compound  space group  case  method  calculated band gap [eV]  experiment
hexagonal TiCrP  P-62m, No. 189  -  HSE06 hybrid DFT  0.00  -
UFeS3  Cmcm  -  WC  0.00  -
B1 InP  -  -  PBEsol+SOC  0.00  InP (cubic (-43m), F-43m): band gap 1.35 eV
hexagonal Be₃N₂  -  +1.5% equibiaxial strain in (0001)  optB88-vdW  3.64  Be3N2 (Ia-3): band gap 3.8 eV (film, ellipsometry)
orthorhombic PbSnSSe  Pmm2, No. 25  -  CAM-B3LYP  3.05  -
KHBr2  I4/mcm  +1.5% shear strain between [001] and [100]  PBE0  6.16  -
tetragonal BaAg₂GeSe₄  I-42m, No. 121  at the lattice parameters of BaAg₂SiSe₄  HSE06 hybrid DFT  0.99  unstrained BaAg2GeSe4 (orthorhombic, I222): band gap 1.57 eV
tetragonal RbMg₄PAs₂  P4/mmm, No. 123  at the lattice parameters of CsMg₄PAs₂  DD-r²SCANH  2.27  -
β-WB  Cmcm  -1.2% biaxial strain in the (001) plane  HSE03  0.00  unstrained WB (Cmcm): band gap 0 eV (a metal, no gap)
orthorhombic TiSi₃O₈  Cmmm, No. 65  -  DD-PBE0  4.03  -
rhombohedral CdSc₂SnO₆  R3, No. 146  -  DD-RSH-CAM  5.24  -
trigonal BaSn₂Te₃  P-3m1, No. 164  +2.4% uniaxial strain parallel to [0001]  HSE06 hybrid DFT  1.01  -